Simulation summary

Within DFT-PBE, Ni5Li4Ga (P4/m) is found to have a computed band gap of 0.00 eV.
Within rSCAN, the (110) surface of LiBO2 (I-42d) (7.4 Å film) is found to have a computed band gap of 6.21 eV. As measured, bulk LiBO2 (P21/c) has an optical gap of 7.56 eV (vacuum-UV transmission cutoff).
Within DFT (LDA), beta-trigermanium tetranitride is found to have a computed band gap of 2.12 eV.
Within revPBE+D3(BJ), a nanosheet of SnCuO$_2$ (P4mm, tetragonal) (2 layers) is found to have a computed band gap of 0.00 eV.
The (110) facet of chalcopyrite CuTlSe$_2$ (6.2 Å film) was studied in DFT-PBEsol, where its computed band gap equals 0.26 eV.
Within RPBE, the (110) facet of α-wolfram (17.9 Å film) is found to have a computed band gap of 0.00 eV. In the lab, bulk W (Im-3m) shows a band gap of 0 eV (a metal, no gap).
Within DFT-PBE, MgCdZn$_2$O$_4$ (Amm2, orthorhombic) is found to have a computed band gap of 0.76 eV.
The (010) facet of lutetium orthotantalate (LuTaO$_4$) (Pc, monoclinic) (15.1 Å film) was studied in DFT-HSE06, where its computed band gap equals 5.41 eV.
Within HSE06@PBE, the (110) facet of B3 aluminium antimonide (8.7 Å film) is found to have a computed band gap of 1.38 eV. Experiment gives bulk AlSb (zincblende, F-43m) a band gap of 1.6 eV (0 K).
caesium triiodide (CsI$_3$) (Pnma, orthorhombic) was studied in HSE06@PBE, where its computed band gap equals 2.70 eV. As measured, CsI3 (Pnma) has a band gap of 1.79 eV (single crystal).
The (100) facet of ordered ZnSe$_{0.2}$Te$_{0.8}$ (I-4, tetragonal) (18.9 Å film) was studied in DFT-PBEsol, where its computed band gap equals 1.16 eV.
Within DFT-PBE, Cs$_{12}$Bi$_3$Sb (Pm-3m, cubic) is found to have a computed band gap of 0.28 eV.
Within DFT (LDA), a sheet of VSSe (P63mc) (1 layer) is found to have a computed band gap of 0.00 eV.
In4NSbAs2 (P1) was studied in DFT-PBE, where its computed band gap equals 0.00 eV.
SrIn2S4 (Cccm) was studied in DFT-HSE06, where its computed band gap equals 3.18 eV.
Within HSE06@PBE, the (001) facet of B1 lead monotelluride (16.1 Å film) is found to have a computed band gap of 1.10 eV. Measurements on bulk PbTe (cubic, Fm-3m) find a band gap of 0.29 eV (300 K).
Within DFT-PBE, the (110) facet of cubic aluminium nitride (F-43m, cubic) (4.6 Å film) is found to have a computed band gap of 1.65 eV. Experiment gives bulk AlN (zincblende, F-43m) a band gap of 5.34 eV.
Within HSE06@PBE, the (100) facet of ordered Ge$_{0.5}$Si$_{0.5}$O$_2$ (Pmn2$_1$, orthorhombic) (4.2 Å film) is found to have a computed band gap of 2.07 eV.
Within DFT-r2SCAN, the (100) surface of GaAlAs2 (Pmn21) (8.0 Å film) is found to have a computed band gap of 1.41 eV.
Within DFT-HSE06, the (110) surface of zinc-blende AlP (F-43m) (9.7 Å film) is found to have a computed band gap of 1.72 eV. Measurements on bulk AlP (F-43m) find a band gap of 2.45 eV (300 K).
Within PBE+D3(BJ), MgZnSnO4 (Pmc21) is found to have a computed band gap of 1.82 eV.
1T-SnSSe was studied in DFT-PBEsol, where its computed band gap equals 0.67 eV. As measured, SnSSe (alloy, P-3m1) has a band gap of 1.59 eV (nanostructure, diffuse reflectance).
Within DFT-r2SCAN, a nanosheet of ordered InTe$_{0.5}$Se$_{0.5}$ is found to have a computed band gap of 1.77 eV.
The (010) surface of In5NP3As (Imm2) (8.2 Å film) was studied in r2SCAN+D3(BJ), where its computed band gap equals 0.59 eV.